Simulation summary

Calculations on Hf1 S4 Sn1 [Imma] with MACE-MPA-0 (machine-learned potential) yield a volume of 23.9 Å³/atom.
With PBE, we obtain for C2 Ge1 Si7 Sn2 [Cm] a volume of 19.3 Å³/atom.
Experiment gives LaPO4 (P21/c) a volume of 12.74 Å³/atom (diffraction). With SevenNet-0 (machine-learned potential), we obtain for lanthanum phosphate [I4_1/amd] a volume of 14.0 Å³/atom.
With PBE, we obtain for Cu1 Ni2 [P-3m1] a volume of 11.2 Å³/atom.
With LDA, we obtain for Pb2 Se2 Sn1 Te1 [I4/mmm] a volume of 28.2 Å³/atom.
Calculations on K1 O6 Sc1 Sn2 [Pmm2] with PBE yield a volume of 14.1 Å³/atom.
With PBE, we obtain for C1 O4 Si1 [P321] a volume of 11.6 Å³/atom.
In the lab, MoSi2 (I4/mmm) shows a volume of 13.42 Å³/atom (diffraction). Calculations on beta-molybdenum disilicide [P6_222] with PBEsol yield a volume of 13.2 Å³/atom.
With LDA, we obtain for GeSb2Te4 [R-3m] a volume of 28.7 Å³/atom.
With PET-MAD-S 1.6 (machine-learned potential), we obtain for TaMoGe2Si2 [Amm2] a volume of 14.6 Å³/atom.
With PBEsol, we obtain for Ge2 La1 Ni2 [I4/mmm] a volume of 16.9 Å³/atom.
Calculations on Co1 Rh1 [P4/mmm] with PBE yield a volume of 12.6 Å³/atom.
With Stillinger-Weber (force field), we obtain for Zn4TeSe2S [P-42m] a volume of 23.6 Å³/atom.
Calculations on C3 Nb1 Ta2 [P-62m] with PBEsol yield a volume of 11.9 Å³/atom.
When CdTe (F-43m) is measured, the volume is 34.01 Å³/atom (diffraction). Calculations on rock-salt cadmium telluride with PBE yield a volume of 28.8 Å³/atom.
Calculations on Al3 As1 P1 Sb1 [C222_1] with r²SCAN yield a volume of 24.1 Å³/atom.
Calculations on TaCo2Al [P4/mmm] with EAM (force field) (remark: doubtful: it relaxed to a cell whose proportions differ from the given one's by over 8%) yield a volume of 14.1 Å³/atom.
Calculations on ζ-Fe2N-type ditungsten carbide with SevenNet-0 (machine-learned potential) yield a volume of 12.7 Å³/atom.
Calculations on Al1 Cd1 Ga1 Te4 [C2] with SevenNet-0 (machine-learned potential) yield a volume of 33.5 Å³/atom.
With PBE, we obtain for Co1 Fe2 Pd1 [P4/mmm] a volume of 12.7 Å³/atom.
Calculations on TiNiCuZn [P4mm] with PBE yield a volume of 13.5 Å³/atom.
Calculations on ordered Mg0.5Zn0.5O [Cm] with SevenNet-l3i5 (machine-learned potential) yield a volume of 12.3 Å³/atom.
With PBE, we obtain for Na2Li2SeS3 [P3m1] a volume of 20.5 Å³/atom.
Calculations on Co1 P1 W1 [Pnma] with MACE-MPA-0 (machine-learned potential) yield a volume of 12.0 Å³/atom.